DFT results

orthorhombic Sc2FeRuIn2 in Amm2, No. 38; SOGGA (remark: without LO-TO splitting); highest zone-center phonon frequency 284 cm⁻¹
cubic BaRaCaSeO6 in F-43m, No. 216, on the lattice of BaRaCaTeO6; PBEsol+D3(BJ); lowest optical phonon at the zone centre (negative if imaginary) 94.21 cm⁻¹; mean electronic relative permittivity 4.270; long-wavelength refractive index (mean over directions) 2.066; birefringence (extraordinary less ordinary index) 0.000
Pb2CdSn2S5 in R-3m, -1.5% biaxial strain in the (0001) plane; r2SCANh; calculated smallest direct gap 0.821 eV; energy relative to the unstrained cell 3.319 meV/atom; mean in-plane stress, positive in tension -1.465 GPa
hexagonal LaAlSi in P-6m2, No. 187, on the lattice of LaAlGe; hybrid DFT (HSE06); calculated band gap 0.00 eV
tetragonal MoIr in P4/mmm, No. 123; DFT (PBEsol); elastic Debye temperature 466.8 K
cubic CuPdAs in F-43m, No. 216; PET-OMat-S (machine-learned potential); volume 16.6 Å³ per atom
TaRh in P4/mmm; r2SCAN+SOC; density of states within about 0.2 eV of the Fermi level 0.720 states/eV per atom
rhombohedral LaAlGa2O6 in R-3, No. 148; DFT (PBEsol); elastic Debye temperature 514.5 K
orthorhombic ordered Mg0.5Zn0.5O in Pmmn, No. 59, -1.5% biaxial strain in the (100) plane; hybrid DFT (HSE06); calculated band gap 4.31 eV [lab value: Mg0.5Zn0.5O (alloy, P63mc): band gap 4.5 eV (film)]
tetragonal scheelite bismuth orthovanadate in I41/a, No. 88; DD-r2SCANH; calculated band gap 3.52 eV
monoclinic ordered Ba2Al0.5Ga0.5Te4 in Pm, No. 6; DFT (r2SCAN); calculated band gap 0.00 eV
monoclinic Ag2HgGeTe3S in Cm, No. 8; hybrid DFT (HSE06); calculated band gap 0.72 eV